1. Mg14Ti7O12N9 (P-3m1): r²SCAN incompressibility 202 GPa
2. Zn4Se3S (P-43m), (1 0 0) face: r²SCAN specific surface energy 0.6 J/m^2
3. Tc7Ir (P-6m2): r²SCAN incompressibility 333 GPa
4. GaSI7 (Pc): HSEsol average volume per atom 43 Å³ per atom
5. pyrite-type MgO2, temperature: 300: r²SCAN κ_L along the highest-κ direction at 300 K (r2SCAN, BTE) 39.49 W/m·K, κ_L (avg., isotopically pure, 300 K, r2SCAN-BTE) 42.05 W/m·K, 4ph scattering rate Γ_4ph normalised by the total rate for heat-carrying modes at 300 K (BTE with r2SCAN force constants) 7.0 %, mean free path above which phonons carry half of the heat at 300 K (Boltzmann transport, r²SCAN) 34.7 nm, lattice thermal conductivity κ_a at 300 K from r2SCAN BTE calculations 39.49 W/m·K, b-axis κ_l at T = 300 K obtained by solving the BTE with the r²SCAN functional 39.49 W/m·K
6. In3GaN4 (Pmn21), (1 2 0) face: r2SCAN+rVV10 specific surface energy 1.8 J/m^2
7. Ag2MgSnTe4 (I-4), temperature: 900, carriers: electrons, doping: 19: AMSET, without screening, in r2SCAN with spin-orbit coupling electron mobility at 900 K (AMSET) 46 cm²/Vs, AMSET thermopower at n = 10¹⁹ cm⁻³ and T = 900 K -338 μV/K, n-type PF_max at 900 K calculated with AMSET 10.1 μW/(cm K²)
8. Ni2SbTe2 (P63/mmc): r2SCAN+rVV10 incompressibility 55 GPa
9. LaBiTeO6 (P212121): r²SCAN incompressibility 116 GPa
10. SrPbHg6Ti8O24 (R3), (11-23) face: r²SCAN specific surface energy 0.7 J/m^2
11. ZrSiS (P4/nmm): r²SCAN average volume per atom 17 Å³ per atom; vs experiment: volume = 16.95 Å³/atom (diffraction)
12. MnFe2 (Fd-3m): r²SCAN shear modulus 74 GPa, Young's modulus (Y) 184 GPa
13. BaCa4Se5 (R-3m), wavelength: 355, thickness: 2000, diameter: 80, bias: 5, gap: HSE06, bands: semilocal: AMSET (on r2SCAN's bands) electron drift mobility in the photodiode 23.7 cm²/Vs, hole mobility in the photodiode 16.7 cm²/Vs
14. MgO (P63/mmc): r²SCAN average volume per atom 9 Å³ per atom; vs experiment: MgO (Fm-3m): volume = 9.34 Å³/atom (296 K, diffraction)
15. FrH (P63/mmc): r²SCAN calculated density 4.48 g/cc, signed distance to the hull of all other phases (positive above) 40 meV per atom
16. Ag2ZnGeTe4 (I-4), temperature: 900, bands: hse06, carriers: holes, doping: 19: phonons at Γ and the response to a field (r2SCAN+rVV10) static dielectric constant ε_s (AMSET input) 13.7, effective polar optical phonon energy 19 meV
17. scheelite-type PbMoO4, (2 1 3) face: r²SCAN specific surface energy 0.3 J/m^2
18. KAuH3 (P4/mbm), (1 0 0) face: r2SCAN+rVV10 specific surface energy 0.3 J/m^2
19. CaIn4Pb4 (I4/mmm), (3 0 1) face: r²SCAN specific surface energy 0.3 J/m^2
20. TlTaO3F2 (Cc): HSE06 formation energy per atom -2.2 eV per atom
21. CdIn2SnP4 (I-42m): r2SCAN+rVV10 average volume per atom 25 Å³ per atom
22. Cu3ZrTeI5 (P31): r2SCAN+rVV10 average volume per atom 31 Å³ per atom
23. hexagonal WC (P-6m2): PBEsol shear modulus 296 GPa, Young's modulus (Y) 715 GPa; vs experiment: shear modulus = 270 GPa (ceramic, typical value), Young's modulus = 720 GPa (298 K)
24. Sr4Dy4AgCu2AuTe6Se6 (Pm): r2SCAN+rVV10 formation energy per atom -1.6 eV per atom
25. Ga8Te7Se5 (P1), (0 0 1) face: r2SCAN+rVV10 (remark: may be polar) specific surface energy 0.6 J/m^2
26. Au2PbP2 (Cmcm): r2SCAN+rVV10, from the Fermi surface mean plasma energy ħω_p 5.19 eV
27. Sc2SeS2 (Immm): r²SCAN shear modulus 38 GPa, Young's modulus (Y) 94 GPa
28. BaOsIrB2 (I-4m2): r2SCANh formation energy per atom -0.5 eV per atom
29. Li3TaTe4 (P-43m): r²SCAN magnetic moment per atom 0.0 μ_B/atom
30. MgZnSi2P4 (Pc): an optimally tuned hybrid (PBE-based) optimally tuned short-range exact-exchange fraction 26.2 %, spread of the WF selected for tuning 2.72 Å²
31. SrNi2Ge (R-3m), (11-26) surface, no spin: r²SCAN work function φ 3.3 eV
32. Cs2BeGeTe4 (Fddd), (001) surface: r2SCAN+rVV10 specific surface energy 0.1 J/m^2